{"compound": "orthorhombic Zn3O(SO4)2", "space_group": "Cmcm", "method": "DFT-HSE06", "static dielectric constant ε0": 10}
{"compound": "rhombohedral ordered ZnTe0.25Se0.75", "space_group": "R3m", "method": "HSE06 with spin-orbit coupling", "minimum direct gap minus fundamental gap from HSE06 with spin-orbit coupling [eV]": 0.00, "SOC-induced band gap narrowing (HSE06) [eV]": 0.30}
{"compound": "monoclinic Hf4BN2(31-1) surface", "space_group": "C2/m", "system": "slab: large", "method": "DFT-r2SCAN", "S adsorption energy (r2SCAN) [eV]": -3.84}
{"compound": "tetragonal HoPd5Si(111) surface", "space_group": "P4/mmm", "method": "DFT-r2SCAN", "γ_surf [J/m^2]": 1.8}
{"compound": "Ta3W13", "space_group": "Pm-3m", "method": "DFT-r2SCAN", "computed band-gap energy [eV]": 0.0}
{"compound": "cubic La3In5O12", "space_group": "Ia-3d", "method": "HSE06 (on a learned potential's structures, which DFT didn't relax again where its forces were small, with any size correction from that potential's own relaxations, and in HSE06's lattice)", "HSE06-calculated migration energy Em of Cu_i along the easiest route [eV]": 0.77}
{"compound": "tetragonal BaAgSF(112) surface", "space_group": "P4/nmm", "method": "DFT-r2SCAN", "γ_surf [J/m^2]": 0.6}
{"compound": "orthorhombic CoRu", "space_group": "Pmma", "system": "isolated Al solute atom", "method": "DFT-r2SCAN", "enthalpy of dissolution per Al atom [eV]": -1.10, "ΔH_sol(Al) at saturation [eV]": 0.32, "change in crystal volume on incorporating a single aluminum impurity [Å^3]": 0.0}
{"compound": "orthorhombic HoCrO3", "space_group": "Pnma", "method": "r2SCAN+U", "bulk modulus [GPa]": 212}
{"compound": "cubic Cs2LiScCl6", "space_group": "Fm-3m", "method": "r2SCAN+rVV10", "volume per atom [Å^3/atom]": 26, "experiment": "Cs2LiScCl6 (R-3m): volume = 27.66 Å³/atom (diffraction)"}
{"compound": "α-LiGaO2", "method": "DFT-HSE06", "computed minimum direct band gap [eV]": 6.12, "experiment": "LiGaO2 (orthorhombic, Pna21): band gap = 5.6 eV"}
{"compound": "tetragonal Ca4ZnO5", "space_group": "I4", "method": "an estimate of Ce³⁺'s light (PBEsol ΔSCF and a learned potential's force constants)", "estimated Ce³⁺ Stokes shift [eV]": 0.31, "estimated bandwidth of each component of the Ce³⁺ emission doublet at 300 K [meV]": 234}
{"compound": "rhombohedral Mg3TeO6", "space_group": "R-3", "method": "DD-RSH-CAM", "bandgap calculated with the DD-RSH-CAM functional [eV]": 7.36}
{"compound": "layered LiMoO2", "space_group": "R-3m", "method": "DFT-r2SCAN", "modulus of rigidity [GPa]": 111, "Young's modulus of elasticity [GPa]": 276}
{"compound": "monoclinic Ca2LaTaO6", "space_group": "Pc", "method": "HSE06 (on a learned potential's structures, which DFT didn't relax again where its forces were small, with any size correction from that potential's own relaxations, and in HSE06's lattice)", "HSE06-calculated migration energy Em of Cu_i along the easiest route [eV]": 0.807}
{"compound": "rhombohedral BaHf4S8", "space_group": "R-3m", "method": "r2SCAN+rVV10", "enthalpy of formation [eV per atom]": -1.9}
{"compound": "hexagonal close-packed Ti(10-11) surface", "method": "the study of adsorption in HSE06+D4 (starting from r2SCAN's structures)", "energy of adsorption of hydrogen from D4-corrected HSE06 [eV]": -1.48, "E_ads of OH (HSE06+D4) [eV]": -2.95, "E_ads(H) − E_ads(OH) (HSE06+D4) [eV]": 1.47}
{"compound": "rhombohedral CdGa4Bi4S(11-20) surface", "space_group": "R3m", "method": "r2SCAN+rVV10", "valence band maximum below the vacuum level [eV]": 4.5}
{"compound": "monoclinic BaRh2Si2(110) surface", "space_group": "P2_1/c", "method": "RPBE", "DFT (RPBE) adsorption energy for H* [eV]": -0.35, "E_ads of CO (RPBE) [eV]": -1.582, "RPBE adsorption energy of H relative to that of CO [eV]": 1.23}
{"compound": "monoclinic Y3U2O10", "space_group": "C2/m", "method": "r2SCAN+U", "mass of O2 liberated in step 1 per unit mass of starting material [%]": 0.7}
{"compound": "fluorite-type CoSi2", "space_group": "Fm-3m", "method": "DFT-r2SCAN", "room-temperature resistivity [μΩ-cm]": 9, "experiment": "resistivity = 15 μΩ cm (single crystal, 298 K, high residual resistivity from defects)"}
{"compound": "tetragonal BaAg2Hg2O4(100) surface", "space_group": "P4/nbm", "method": "DFT-r2SCAN", "remark": "may be polar", "γ_surf [J/m^2]": 1.1}
{"compound": "tetragonal Nb3Mo(103) surface", "space_group": "P4/mmm", "method": "DFT-r2SCAN", "WF [eV]": 4.2}
{"compound": "rhombohedral Ba4CeO6", "space_group": "R-3c", "method": "r2SCAN+rVV10", "density [g/cm3]": 6.23, "decomposition energy (negative if stable) [meV/atom]": 36, "cohesive energy of the solid [eV per atom]": 5.85}